Hf2NiSi2 (C2/m) by rMGGAC → density of states within about 0.2 eV of the Fermi energy 0.483 states/eV per atom
ordered HgSnS1.5Te0.5 (P4mm, tetragonal) by TPSS → density of states within about 0.2 eV of the Fermi energy 0.324 states/eV per atom
Co-Ni-Ga compound Co2NiGa3 (P4/mmm, tetragonal), -1% biaxial strain in the (001) plane by rVV10 → density of states within about 0.2 eV of the Fermi energy 0.470 states/eV per atom
TiS2 (R-3m), at 1 GPa by rev-vdW-DF2 → density of states within about 0.2 eV of the Fermi energy 0.180 states/eV per atom, average electron speed at the Fermi level 3.170 10⁵ m/s
C40 TaSi2 (P6_422, hexagonal), +1.5% biaxial strain in the (0001) plane by v2-sregTM → density of states within about 0.2 eV of the Fermi energy 0.334 states/eV per atom
γ′-Ni3Al, +1% biaxial strain in the (001) plane by r2SCAN → density of states within about 0.2 eV of the Fermi energy 0.591 states/eV per atom, average electron speed at the Fermi level 3.094 10⁵ m/s, spin polarization near EF -64.68 %, largest atomic spin magnetic moment 0.340 Bohr magnetons, E(ε) − E(0) 1.378 meV/atom, average in-plane stress (tensile positive) 2.156 GPa; vs lab value: unstrained Ni3Al (cubic Cu3Au type (L1_2), Pm-3m): ordered moment = 0.075 μB (for Ni, magnetisation)
NbMoS4 (niobium molybdenum sulfide) (R3m, rhombohedral) by r2SCAN+D3(BJ) → density of states within about 0.2 eV of the Fermi energy 0.439 states/eV per atom
CV2 (P-3m1, trigonal), -1% biaxial strain in the (11-20) plane by r2SCAN (remark: doubtful: the average over energy may be far from the value at the Fermi level itself, and can even change the other way) → density of states within about 0.2 eV of the Fermi energy 0.415 states/eV per atom
Cd-Au-Zn compound Cd2AuZn3 (R-3m, rhombohedral), +2% biaxial strain in the (0001) plane by vdW-DF → density of states within about 0.2 eV of the Fermi energy 0.237 states/eV per atom
Sc4S3 (scandium sulfide) (Cmmm, orthorhombic), -1.5% biaxial strain in the (001) plane by r2SCAN → density of states within about 0.2 eV of the Fermi energy 0.481 states/eV per atom, E(ε) − E(0) 5.194 meV/atom, average in-plane stress (tensile positive) -2.822 GPa
HfNbCGe (P-3m1) by SOGGA → density of states within about 0.2 eV of the Fermi energy 0.359 states/eV per atom
L12 CoPt3, +1% biaxial strain in the (110) plane by vdW-DF-cx → density of states within about 0.2 eV of the Fermi energy 1.472 states/eV per atom, average electron speed at the Fermi level 3.123 10⁵ m/s, spin polarization near EF -41.84 %, largest atomic spin magnetic moment 1.908 Bohr magnetons, E(ε) − E(0) 3.660 meV/atom, average in-plane stress (tensile positive) 4.149 GPa; vs lab value: unstrained CoPt3 (Cu3Au type, Pm-3m): ordered moment = 1.64 μB (for Co, atomically ordered)